{"compound": "NiRhF6", "space_group": "P312", "method": "r2SCAN", "volume [Å3/atom]": 11.3}
{"compound": "AgInTe2", "space_group": "Pna2_1", "method": "r2SCAN", "volume [Å3/atom]": 34.1, "observed": "AgInTe2 (I-42d): volume 33.02 Å³/atom (diffraction)"}
{"compound": "α-PbO2", "space_group": "Pbcn", "method": "r2SCAN", "volume [Å3/atom]": 13.7, "observed": "volume 13.49 Å³/atom (diffraction)"}
{"compound": "Cd3ZnTe2Se2", "space_group": "C2", "method": "PET-OMat-S (machine-learned potential)", "volume [Å3/atom]": 31.2}
{"compound": "BaAg2Bi2", "space_group": "P2_1/m", "method": "PBEsol", "volume [Å3/atom]": 28.2}
{"compound": "GeSiC", "space_group": "I4_1md", "method": "PBEsol", "volume [Å3/atom]": 13.9}
{"compound": "B5P2AsSb2", "space_group": "P1", "method": "HSE06", "volume [Å3/atom]": 14.2}
{"compound": "CsTlTeSe2", "space_group": "C2/m", "method": "PBEsol", "volume [Å3/atom]": 34.8}
{"compound": "Pt2Al", "space_group": "Pnma", "method": "r2SCAN", "volume [Å3/atom]": 14.6}
{"compound": "Au2ZnAt4", "space_group": "I-42m", "method": "PBEsol", "volume [Å3/atom]": 36.2}
{"compound": "SrCaMg2Ag4", "space_group": "Pmm2", "method": "PET-OMat-S (machine-learned potential)", "volume [Å3/atom]": 25.0}
{"compound": "Cs4RbNaAs2", "space_group": "Amm2", "method": "PBEsol", "volume [Å3/atom]": 41.5}
{"compound": "Rb2TlBr3", "space_group": "Immm", "method": "PBEsol", "volume [Å3/atom]": 38.3}
{"compound": "CdSe", "space_group": "Pmmn", "method": "MACE-MPA-0 (machine-learned potential)", "volume [Å3/atom]": 33.2, "observed": "CdSe (P63mc): volume 28.05 Å³/atom (diffraction)"}
{"compound": "Ba2TiSnO6", "space_group": "Fm-3m", "method": "PBEsol", "volume [Å3/atom]": 13.2}
{"compound": "Eu2Ir3Pt", "space_group": "R-3m", "method": "r2SCAN", "volume [Å3/atom]": 18.6}
{"compound": "Sc3Co2Pd", "space_group": "P4/mmm", "method": "r2SCAN+rVV10", "volume [Å3/atom]": 16.1}
{"compound": "YNbN2", "space_group": "P6_3/mmc", "method": "PET-OMat-S (machine-learned potential)", "volume [Å3/atom]": 12.3}
{"compound": "Hg2Zn3Se2Te3", "space_group": "R3m", "method": "r2SCAN", "volume [Å3/atom]": 28.9}
{"compound": "NiPd5InSn", "space_group": "Amm2", "method": "MACE-MPA-0 (machine-learned potential)", "volume [Å3/atom]": 16.0}
{"compound": "NaSbS2", "space_group": "C2/m", "method": "HSE06", "volume [Å3/atom]": 22.7, "observed": "NaSbS2 (P-1): volume 23.95 Å³/atom (diffraction)"}
{"compound": "Mn2Co", "space_group": "I4_1/amd", "method": "MACE-MPA-0 (machine-learned potential)", "remark": "not the ground state", "volume [Å3/atom]": 10.8}
{"compound": "Sc2CuS", "space_group": "Cmcm", "method": "r2SCAN+D3(BJ)-ATM", "volume [Å3/atom]": 17.5}
{"compound": "TiV3", "space_group": "Cmcm", "method": "MEAM (force field)", "remark": "doubtful: it relaxed to a cell whose proportions differ from the given one's by over 8%", "volume [Å3/atom]": 14.9}